According to optB88-vdW, V_As (q = 0) in CuAu-I ordered InGaAs2 (32 atoms per supercell) has a calculated widest gap near the Fermi level of 0.415 eV and a calculated gap between filled and empty levels of 0.000 eV. Measurements on Ga0.5In0.5As (alloy, F-43m) find a band gap of 0.72 eV (polycrystal, 300 K, direct, n = 5e16 to 2.5e18 cm-3, photoconductivity).
At the optB88-vdW level, Pb_Cu in chalcopyrite CuGaSe2 (doped at 1 in 8, biaxially strained by +0.75% in the (001) plane) shows a calculated widest gap near the Fermi level of 0.326 eV and a calculated gap between filled and empty levels of 0.000 eV. In experiments on undoped CuGaSe2 (chalcopyrite, I-42d), the band gap is 1.65 eV (298 K).
At the DFT-LDA level, Bi_Ge in MgGeN2 [P3m1, trigonal] (at a (0001) biaxial strain of -0.5% (ordered structure's axes), site fraction 1/9) (remark: doubtful: the moment doesn't fit the electron count, so bands are partly filled on this k-mesh) shows a calculated widest gap near the Fermi level of 0.379 eV and a calculated gap between filled and empty levels of 0.000 eV. As measured, MgGeN2 (Pna21) has a band gap of 4.28 eV (film, optical transmittance).
According to DFT (PBE), a sheet of Bi2InSbTe6 has a calculated widest gap near the Fermi level of 0.385 eV and a calculated gap between filled and empty levels of 0.385 eV.